Simulation summary

At the HSE06 level, a Hg-on-Al substitution (site 6 of 6) in orthorhombic ordered AlP0.875As0.125 (Amm2) (1 in 16) shows a calculated widest gap near the Fermi level of 1.525 eV, a calculated gap between filled and empty levels of 0.000 eV and a largest spin moment on one atom of 0.136 μB. At the HSE06 level, Cl substituting for N in wurtzite GaN (P63mc) (12.5% Cl) shows a calculated widest gap near the Fermi level of 1.171 eV and a calculated gap between filled and empty levels of 0.691 eV. In the lab, undoped GaN (hexagonal, P63mc) shows a band gap of 3.4 eV. At the EV93 level, Zr substituting for Zn (site 3 of 3) in 6H-ZnS (P63mc) (1 in 18) shows a calculated widest gap near the Fermi level of 2.353 eV and a calculated gap between filled and empty levels of 0.154 eV. Experimentally, undoped ZnS (6H, P63mc) has a band gap of 3.84 eV. At the LMBJ level, In substituting for B in CdB2GeO6 (R-3) (1 in 8) shows a calculated widest gap near the Fermi level of 4.931 eV and a calculated gap between filled and empty levels of 4.931 eV. According to HSE06, monoclinic Cd4ZnSTe4 (Cm) has a calculated widest gap near the Fermi level of 1.173 eV and a calculated gap between filled and empty levels of 1.173 eV. According to N12, a neutral Te vacancy (4-fold site) in CsLaCdTe3 (Cmcm) (36-atom cell) has a calculated widest gap near the Fermi level of 1.309 eV and a calculated gap between filled and empty levels of 1.309 eV. At the HSEsol level, Li2InAlSe4 (I-42m) shows a calculated widest gap near the Fermi level of 2.435 eV and a calculated gap between filled and empty levels of 2.435 eV. According to HSE06, monoclinic Sr2CaP4 (Cc) has a calculated widest gap near the Fermi level of 1.559 eV and a calculated gap between filled and empty levels of 1.559 eV. According to HSE06, a Cl-on-Se substitution (next to 1 Mg, 3 Pb and 2 Sn) in triclinic MgPb2SnSe4 (P-1) (1 in 16) has a calculated widest gap near the Fermi level of 0.795 eV and a calculated gap between filled and empty levels of 0.000 eV. At the HSE06 level, a Fe-on-Ca substitution in powellite (CaMoO4) (1 in 4) shows a calculated widest gap near the Fermi level of 3.311 eV, a calculated gap between filled and empty levels of 3.311 eV, a net spin moment of the cell of 4 μB and a largest spin moment on one atom of 3.736 μB. Experimentally, undoped CaMoO4 (I41/a) has a band gap of 3.87 eV (powder, optical band gap). According to HSE06, Sr substituting for Y (site 1 of 3) in Y3Sc2InN6 (C2) (1 in 9) has a calculated widest gap near the Fermi level of 1.766 eV and a calculated gap between filled and empty levels of 0.000 eV. At the HSE06 level, a Sr-on-K substitution (site 1 of 2) in rhombohedral K2ScTlCl6 (R3) (1 in 8) shows a calculated widest gap near the Fermi level of 4.424 eV, a calculated gap between filled and empty levels of 0.000 eV, a net spin moment of the cell of 1 μB and a largest spin moment on one atom of 0.233 μB.